First-principles data

HSE06 predicts that polar orthorhombic HfO$_2$ whose cation sites are 6.25% Gd and 3.12% Ti, with 1.56% of the O sites vacant to compensate (cell and ions relaxed to zero stress, single Hf$_{29}$Gd$_2$TiO$_{63}$ SQS cell) (remark: not checked against measurements) has a lattice constant a of 5.253 Å, a lattice constant b of 5.063 Å and a lattice constant c of 5.091 Å.

r²SCAN+rVV10 predicts that Ruddlesden-Popper Sr2SnO4 (stress-free, space group P42/ncm, the ideal Ruddlesden-Popper cell's axes a ≤ b) has a lattice constant a of 4.067 Å, a lattice constant b of 4.067 Å, a lattice constant c of 12.485 Å and a volume per formula unit of 103.26 Å³.

r²SCAN+rVV10 predicts that AlN:Zn,Hf (25 and 25 cat%, respectively), layered hexagonal structure with the layers fixed flat (cell and ions relaxed to zero stress, single Al$_{24}$Zn$_{12}$Hf$_{12}$N$_{48}$ SQS cell) (remark: not checked against measurements) has a lattice constant a of 3.446 Å and a lattice constant c of 4.388 Å.

LDA gives a TiO$_2$/SnO$_2$ superlattice (anatase structure, (001) orientation) (2 and 2 cation planes in turn, stress-free, space group Pmma, the ideal anatase cell's axes a ≤ b) (remark: not checked against measurements) a lattice constant a of 3.797 Å, a lattice constant b of 3.873 Å, a lattice constant c of 10.016 Å and a volume per formula unit of 36.82 Å³.

r²SCAN+rVV10 gives rutile-phase TiO$_2$ ((110) film strained 25% of the way to the lattice of RuO2, space group Cmmm, the ideal rutile cell's axes a ≤ b) (remark: not checked against measurements; its symmetry isn't settled) a lattice constant a of 4.559 Å, a lattice constant b of 4.559 Å, a lattice constant c of 2.989 Å, a volume per formula unit of 31.07 Å³ and a largest deviation of a cell angle from 90° of 0.1 degrees.

RPBE gives CrB-type YSi (lattice parameters ordered b > a > c) a lattice constant a of 4.310 Å, a lattice constant b of 10.640 Å and a lattice constant c of 3.867 Å. Experimentally, YSi (Cmcm) has a = 4.251, b = 10.526, c = 3.826 Å (on the paper's own axes).

r²SCAN+rVV10 gives planar-constrained hexagonal h-Al$_{0.75}$Sc$_{0.25}$N with 16.7% of the cations replaced by Ga (cell and ions relaxed to zero stress, single Al$_{28}$Sc$_{12}$Ga$_8$N$_{48}$ SQS cell) a lattice constant a of 3.399 Å and a lattice constant c of 4.317 Å.

PBEsol gives Li2IrGa (space group F-43m) a lattice constant a of 5.918 Å.

LDA predicts that Mg/Ti co-doped zinc-blende AlN (8.33% Mg and 8.33% Ti, as fractions of cation sites) (cell and ions relaxed to zero stress, single Al$_{40}$Mg$_4$Ti$_4$N$_{48}$ SQS cell) (remark: not checked against measurements) has a lattice constant a of 4.383 Å.

r²SCAN predicts that LuRu3B2 (space group P6/mmm) has a lattice constant a of 5.442 Å and a lattice constant c of 3.006 Å. Experimentally, it has a = 5.454 Å (hexagonal CeCo3B2 type).

PBEsol gives planar-constrained hexagonal h-AlN with 33.3% of the cations replaced by Yb (cell and ions relaxed to zero stress, single Al$_{32}$Yb$_{16}$N$_{48}$ SQS cell) (remark: not checked against measurements) a lattice constant a of 3.500 Å and a lattice constant c of 4.461 Å.

r²SCAN gives La2Rh2Cd (space group P4/mbm) a lattice constant a of 7.730 Å and a lattice constant c of 3.903 Å.